DFT results

When Ge5 S2 Sn1 Te4 in Cm, monoclinic is calculated with HSE06 hybrid DFT, the calculated E<sub>gap</sub> is 0.70 eV.
We ran evGW0@r²SCAN on Cu2AlBSe4 in I-4 and found that its calculated E<sub>gap</sub> is 2.37 eV.
When Al3 Ga1 N4 (alloy, P63mc) is measured, the band gap is 5.2 eV (film, doped, 295 K, photoluminescence). We ran GLLB-SC on Al3 Ga1 N4 in P-4m2, tetragonal (biaxially strained by -1% in the (100) plane) and found that its calculated E<sub>gap</sub> is 5.44 eV.
We ran OFR2 on C2 N2 Ti7 Zr1 in Imm2, orthorhombic and found that its calculated E<sub>gap</sub> is 0.00 eV.
We ran B3LYP on Ca2AuSb in Fm-3m and found that its calculated E<sub>gap</sub> is 0.92 eV.
Experimentally, unstrained PdTe (NiAs type, P63/mmc) has a band gap of 0 eV (a metal, no gap). When kotulskite (PdTe) (uniaxial strain ∥ [1-100]: -1.2%) is calculated with r²SCAN+rVV10, the calculated E<sub>gap</sub> is 0.00 eV.
We ran GW (G0W0 from r²SCAN) on In1 O6 Sn1 Sr1 Y1 in R3, rhombohedral and found that its calculated E<sub>gap</sub> is 4.18 eV.
We ran GGA-PBEsol on Ca1 Sn4 in I4/mmm, tetragonal and found that its calculated E<sub>gap</sub> is 0.00 eV.
When Hg1 Mg1 O2 in R-3m, rhombohedral is calculated with SG4, the calculated E<sub>gap</sub> is 1.86 eV.
We ran DD-RSH-CAM on Cs4 Sb2 Zn1 in R-3m, rhombohedral and found that its calculated E<sub>gap</sub> is 1.85 eV.
We ran r2SCAN meta-GGA on Al1 N2 Sc1 in P4/nmm, tetragonal and found that its calculated E<sub>gap</sub> is 0.64 eV.
We ran HSE06 hybrid DFT on SrSiSn3 in Fmm2 (on the lattice of SrAlSn3) and found that its calculated E<sub>gap</sub> is 0.00 eV.
When Ca1 N2 Zr1 in R-3m, rhombohedral (12 GPa) is calculated with M06-SX, the calculated E<sub>gap</sub> is 1.58 eV.
When Al1 Ru1 Y2 in P4/mmm, tetragonal is calculated with r2SCAN meta-GGA, the calculated E<sub>gap</sub> is 0.00 eV.
When BaPb2S3 in P-3m1 is calculated with PBE0, the calculated E<sub>gap</sub> is 2.37 eV.
When unstrained AgAlO2 (3-layer polytype, R-3m) is measured, the band gap is 3.2 eV (powder, diffuse reflectance). We ran DFT-LDA on delafossite AgAlO<sub>2</sub> in R-3m, rhombohedral (biaxially strained by +1.6% in the (0001) plane) and found that its calculated E<sub>gap</sub> is 1.47 eV.
When Ge1 Si3 in P3m1, trigonal (biaxially strained by +1.2% in the (0001) plane) is calculated with ωB97X, the calculated E<sub>gap</sub> is 5.19 eV.
We ran HSE06 hybrid DFT on YZrAg4 in Cmmm and found that its calculated E<sub>gap</sub> is 0.00 eV.
When unstrained SiC (6H, P63mc) is measured, the band gap is 3.02 eV. We ran HSE06 hybrid DFT on 6H-SiC in P63mc (+2.4% biaxial strain in the (0001) plane) and found that its calculated E<sub>gap</sub> is 2.81 eV.
We ran HSE06 hybrid DFT on Al3 Co1 Ga2 Nb3 in P-62m, hexagonal and found that its calculated E<sub>gap</sub> is 0.00 eV.
We ran HSE06 hybrid DFT on Si5CGe4 in I-4m2 (at 12 GPa) and found that its calculated E<sub>gap</sub> is 0.00 eV.
When Al2 As4 In4 N1 Sb1 in Pm, monoclinic (uniaxial strain ∥ [100]: +1%) is calculated with DFT-LDA, the calculated E<sub>gap</sub> is 0.00 eV.
As measured, Nb1 O4 Sc1 (P2/c) has an optical gap of 4.8 eV (from a fit with excitons, not a Tauc plot, at room temperature, by diffuse reflectance, on a powder). We ran DSH on Nb1 O4 Sc1 in C2/m, monoclinic (+2.4% equibiaxial strain in (001), other strain components zero) and found that its calculated E<sub>gap</sub> is 6.11 eV.
When Ag1 Cd2 Y3 in P4/mmm, tetragonal is calculated with HSE06 hybrid DFT, the calculated E<sub>gap</sub> is 0.00 eV.
When In1 Li2 in I4/mmm, tetragonal (lattice parameters set to Mg<sub>2</sub>In values) is calculated with r2SCAN meta-GGA, the calculated E<sub>gap</sub> is 0.00 eV.
We ran mBJ on Cd2 Hg1 S5 Zn2 in R3m, rhombohedral and found that its calculated E<sub>gap</sub> is 1.94 eV.
We ran HSE06 hybrid DFT on ZrAu2Ga in Fm-3m (on the lattice of ZrCu2Ga) and found that its calculated E<sub>gap</sub> is 0.00 eV.
When As2 In7 Sb5 in R3m, rhombohedral (uniaxial strain ∥ [11-20]: -1.5%) is calculated with HSE06 hybrid DFT, the calculated E<sub>gap</sub> is 0.00 eV.
When B6 Mo1 V2 in P6/mmm, hexagonal is calculated with HSE06 hybrid DFT, the calculated E<sub>gap</sub> is 0.00 eV.
When Te1 V2 in P4/nmm, tetragonal is calculated with vdW-DF3-opt2, the calculated E<sub>gap</sub> is 0.00 eV.
We ran DFT-LDA on Ba2 O6 Sn1 Ti1 in Fm-3m, cubic and found that its calculated E<sub>gap</sub> is 3.14 eV.
When S1 Se3 Zr4 in I4mm, tetragonal is calculated with GGA-PBEsol, the calculated E<sub>gap</sub> is 0.00 eV.